Crystal & Space group & System & Method & Remark & Result & experimental value \\
\hline
Zn2SrF6 & C2/m, #12 & - & PBEsol & - & cell volume per atom 15 Å³/atom & - \\
Zn2YbAs2 & P-3m1, #164 & (11-20) surface, film thickness 8.3 Å & r²SCAN & - & mean NN distance 2.560 Å; extent of the slab's atomic coordinates along the surface normal 6.509 Å; shortest interatomic distance 2.463 Å & - \\
LaLi3As2 & P-3m1, #164 & (10-10) surface, film thickness 7.5 Å & HSE06 & - & mean NN distance 2.562 Å; extent of the slab's atomic coordinates along the surface normal 6.367 Å; shortest interatomic distance 2.392 Å & - \\
Ni3FeB2 & C2, #5 & - & HSE12 & - & D(E) averaged from about 0.4 eV below to about 0.4 eV above EF 0.241 states/eV per atom; spin polarization ratio near the Fermi energy -22.92 %; largest on-site spin moment 3.043 μ_B & - \\
HgCd2O3 & R-3m, #166 & (11-20) surface, film thickness 3.4 Å & PBEsol & - & electron affinity 4.3 eV & - \\
ZnMoZrHf & P4mm, #99 & Zr-site vanadium, 1-in-8 replacement & PBEsol & - & D(E) averaged from about 0.4 eV below to about 0.4 eV above EF 0.826 states/eV per atom & - \\
La6NSe3S2 & C2/m & (010) surface, 12.3 Å film & r²SCAN & - & specific surface energy 0.9 J/m^2 & - \\
AlPdPtMg & F-43m, #216 & - & PBEsol & without LO-TO splitting & top zone-centre optical mode 317 cm⁻¹ & - \\
Al2Ta3C & P4_132, #213 & (0 0 1) surface, film thickness 7.0 Å & HISS & - & E_vac − EF 4.1 eV & - \\
AgPdSrSi2 & I-4m2, #119 & (1 0 0) surface, film thickness 6.5 Å & HSE06 & - & E_vac − EF 3.9 eV & - \\
Hf3Ca2O8 & C2/m, #12 & (1 0 0) surface, film thickness 10.5 Å & HSE06 & - & theoretical Eg (direct) 4.672 eV & - \\
RhIrLa2Mg4 & Amm2, #38 & (0 1 0) surface, film thickness 10.4 Å & HSE12s & - & E_vac − EF 3.1 eV & - \\
CaP3 & - & (110) film, about 11 Å thick, with Sb for the outermost P & HSE06 & - & E_vac − EF 4.5 eV & - \\
kesterite-type CZGS & - & Cu-site Mn (site 1 of 2), 1-in-8 replacement & HSE06 & doubtful: it includes the strain energy of another functional's geometry & substitution energy E_sub 0.4 eV & - \\
SnGeSSe3 & Cm, #8 & - & rVV10 & - & formation energy from the elements -0.2 eV/atom & - \\
Al4Ir5W & P4/mmm, #123 & (1 1 0) surface, film thickness 4.1 Å & r²SCAN & - & specific surface energy 2.6 J/m^2 & - \\
TaW5Mo2 & I4/mmm & neutral Mo-on-W antisite (next to 8 W), 32-atom cell, from the pure elements & MS-PBEl & doubtful: it includes the strain energy of another functional's geometry & defect formation energy 0.0 eV & - \\
ZnCd4O5 & R3m, #160 & - & r²SCAN & - & lattice constant a 3.489 Å; c 43.65 Å & - \\
Ba2FeNbO6 & Fm-3m & neutral Fe vacancy, 40-atom cell & MVS & not the ground state & theoretical largest eigenvalue gap in the neighborhood of the Fermi level 0.731 eV; theoretical occupied-unoccupied gap 0.000 eV & - \\
In2Pd12ZrHf & I4/mmm, #139 & - & r2SCAN+SOC & - & D(E) averaged from about 0.4 eV below to about 0.4 eV above EF 0.371 states/eV per atom & - \\
NiMnCa3O6 & R-3c, #167 & neutral vacant Mn site, calculated in a cell of 44 atoms & HSE06 & not the ground state; doubtful & theoretical largest eigenvalue gap in the neighborhood of the Fermi level 1.475 eV & - \\
SnCdNa2O4 & P2/m, #10 & neutral Na-on-Sn antisite defect, 32-site supercell, all Δμ = 0 relative to the elemental phases & SevenNet-l3i5 (machine-learned potential) & - & defect formation energy 4.6 eV & - \\
In3Se2S2 & Imma, #74 & - & rMS-RPBEl & - & formation energy from the elements -0.4 eV/atom & - \\
Pt2RhRu3 & P3m1, #156 & (11-20) surface, film thickness 4.1 Å & HSE03 & doubtful: it includes the strain energy of another functional's geometry & specific surface energy 2.7 J/m^2 & - \\
GaZnCo2Ir2Ti2 & P-4m2, #115 & Zn-site Li, 1-in-4 replacement & PBEsol & - & substitution energy E_sub 0.4 eV & - \\
SnMn3C & Cmcm, #63 & - & PBEsol & - & net magnetization 1.3 μB/atom & SnMn3C (cubic antiperovskite, Pm-3m): saturation moment per atom 0.234 μB (powder, 5 K, SQUID magnetization) \\
BiInAg & Immm, #71 & (0 0 1) surface, film thickness 5.9 Å & PBEsol & - & specific surface energy 0.8 J/m^2 & - \\
Y2Sc2GaN5 & R3m & neutral Sc vacancy (site 2 of 2), 30-atom cell, from the pure elements & r²SCAN & - & defect formation energy 10.3 eV & - \\
Fe2ScBa3O9 & P-3m1, #164 & neutral vacant Ba site (site 1 of 2), calculated in a cell of 30 atoms & PBEsol+DMFT & - & largest long-lived d-shell local moment in the paramagnetic state 2.995 μ_B; largest instantaneous d-shell magnetic moment 3.248 μ_B & - \\
nickel sulfarsenide & Pca2_1, #29 & - & PET-OMat-S (machine-learned potential) & - & bulk modulus K 108 GPa & - \\
BaPt2Ga2 & P4/nmm & - & LDA & doubtful: it includes the strain energy of another functional's geometry & formation energy from the elements -0.8 eV/atom & - \\
PtPdPTe3 & C2/m, #12 & - & r²SCAN & - & formation energy from the elements -0.3 eV/atom & - \\